First-principles data

According to r2SCAN+rVV10, Ta2O9Te2 (space group P2_1/c) has a mean atomic volume of 14.5 Å^3/atom. Experiment gives it a volume of 14.55 Å³/atom (diffraction). At the HSE06 level, alpha-AlCuCl4 shows a theoretical VBM–CBM gap of 4.56 eV. In experiments on it, the optical gap is 4.3 eV (powder, diffuse reflectance edge). At the r2SCAN level, Y3GeN2 (space group P63/mmc) shows an E_f of -1.53 eV/atom. According to r2SCAN, a (110) slab of Y2GeO5 (space group C2/c) has a specific surface energy of 1.10 J/m². At the r2SCAN level, Nd2ZnSi3 (space group P6/mmm) shows a shear modulus μ of 66 GPa and a tensile modulus of 159 GPa. According to r2SCAN, half-Heusler SnPtZr has an optical dielectric constant calculated with r2SCAN of 15.26. At the r2SCAN, quasi-harmonic to first order level, AlNi6W (space group P4/mmm) shows a r2SCAN-calculated average linear thermal expansivity at T = 300 K of 9.46 ppm/K, a r²SCAN mean coefficient of linear thermal expansion (CLTE) between 300 and 1000 K of 10.2 ppm/K, a thermodynamic Gruneisen parameter γth at T = 300 K from the r2SCAN meta-GGA of 1.88 and an isochoric temperature derivative of pressure at 300 K from r2SCAN of 6.40 MPa/K. At the HISS level, spinel Ga2ZnO4 shows a band gap calculated with HISS of 5.47 eV and a theoretical excess of the smallest direct bandgap over the fundamental bandgap at the HISS level of 0.23 eV. At the perturbation theory (r2SCAN) level, InCd2AgS4 (space group Pmn2_1) (temperature: 600, bands: hse06, carriers: holes, doping: 19) shows an electronic dielectric constant supplied to AMSET of 5.9. At the HSE06 level, Sc2CdS4 (space group Fd-3m) shows a mean atomic volume of 22.3 Å^3/atom. According to r2SCAN+rVV10, ordered inverse spinel TiZn2O4 has a crystal density of 5.39 g/cm³, a formation energy ΔEcp relative to the most competing phases of 7 meV/atom and a cohesive energy per atom of 5.22 eV/atom. Experimentally, TiZn2O4 (spinel, Fd-3m) has a density of 5.12 g/cm³. According to r2SCAN, Cu4Zr3Si2 (space group P-62m) has a r2SCAN electron-phonon resistivity at 300 K in the lowest-resistivity direction, including any SOC correction of 67.77 μΩ·cm. At the r2SCAN, harmonic level, AuHf2 (space group I4/mmm) shows a highest r2SCAN phonon frequency of 169 cm⁻¹, a r2SCAN frequency of the softest cell-doubling mode (imaginary shown as negative) of 31 cm⁻¹, a ratio of the frequencies just above and just below the lowest phonon gap in r2SCAN (1 for a gapless spectrum) of 1, a r2SCAN rms vibrational amplitude of Au per Cartesian direction at 0 K of 0.03888 angstrom, a gold phonon band centre ωav (r2SCAN) of 63 cm⁻¹ and a mean force constant of Au (r2SCAN) of 53 N/m. According to r2SCAN, Sc4AsSe3 (space group Pm-3m) has a bulk modulus B of 90 GPa. At the r2SCANh level, chalcopyrite BeSiAs2 shows a net magnetic moment μ of 0.00 μ_B/atom. According to phonons alone in PBEsol, with the spins held in order, at 300 K, Mn2VB4 (space group Immm) has an electronic mean free path ℓ (300 K, phonon scattering only) of 8.3 nm and an intrinsic (phonon-limited) resistivity ρ at 300 K of 16.25 μΩ·cm. At the an optimally tuned hybrid (PBE-based) level, Bi2TeS2 (space group R3m) shows an optimally tuned short-range exact-exchange fraction of 20.7 % and a Wannier function spread (tuning orbital) of 5.02 Å². At the r2SCAN level, Pd4Rh2Nd2B (space group P4/mmm) shows a mean atomic volume of 16.5 Å^3/atom. At the r2SCAN+rVV10 level, InBiSrBaO6 (space group F-43m) shows a net magnetic moment μ of 0.00 μ_B/atom. According to the filling of voids (r2SCAN), Ga2Ba6O (space group P2_1/c) (element: H) has an inserted H per f.u. of 1. According to r2SCAN, Cs3AgSe2 (space group R-3c) has an optical dielectric constant calculated with r2SCAN of 3.53. According to derived from AMSET without the carriers' screening of phonons (r2SCAN's bands fitted to HSE06's, with spin-orbit coupling), and from the phonons' Boltzmann equation (r2SCAN), hexagonal La2O2S (space group P-3m1) has a p-type zT_max at 900 K with κ_lat extrapolated from 300 K of 0.086. At the r2SCAN level, a (312) slab of BeFe2 (space group I4/mcm) shows a specific surface energy of 2.64 J/m². At the the Boltzmann equation for a metal (on r2SCAN's electron-phonon coupling, with PBEsol's spin-orbit correction) level, Ti3HfN4 (space group Cmmm) shows an electronic mean free path ℓ at T = 300 K from r²SCAN, with any spin–orbit coupling correction included of 3.2 nm, an intrinsic (phonon-limited) resistivity ρ at 300 K of 23.17 μΩ·cm, a ρ(300 K) for 8 nm × 8 nm wire (r2SCAN, SOC-corrected where applicable) of 27.3 μΩ·cm, a Drude relaxation time at 300 K (r2SCAN, with any spin-orbit correction) of 4.4 fs, a resistivity anisotropy ρ_max/ρ_min (r2SCAN, with any spin-orbit correction) of 1.11 and a r2SCAN electron-phonon resistivity at 300 K in the lowest-resistivity direction, including any SOC correction of 22.32 μΩ·cm. According to r2SCAN+U, a (10-10) slab of VHfBr6 (space group P-31m) has a specific surface energy of 0.03 J/m². According to r2SCAN, MoTi2Ge2 (space group P4/mbm) has a net magnetic moment μ of 0.00 μ_B/atom. According to r2SCAN+U, MnTi2O10P2 (space group P2_1/c) has a shear modulus μ of 56 GPa and a tensile modulus of 142 GPa. According to an optimally tuned hybrid (PBE-based, with a spin-orbit correction), ZnCN2 (space group I-42d) has a theoretical smallest vertical gap minus fundamental gap at the optimally tuned hybrid level of 0.42 eV. At the r2SCAN level, Ti3ZrN4 (space group Cmmm) shows a shear modulus μ of 181.8 GPa and a tensile modulus of 449 GPa. At the r2SCAN level, Ti2Sc3Si3 (space group P6_3/mcm) shows a theoretical VBM–CBM gap of 0.00 eV. According to r2SCAN, a (001) slab of ζ-Nb2O5 has a specific surface energy of 0.86 J/m². According to PBEsol, a (110) slab of Heusler AlNi2Sc (without spin polarization) has a vacuum work function of 3.96 eV.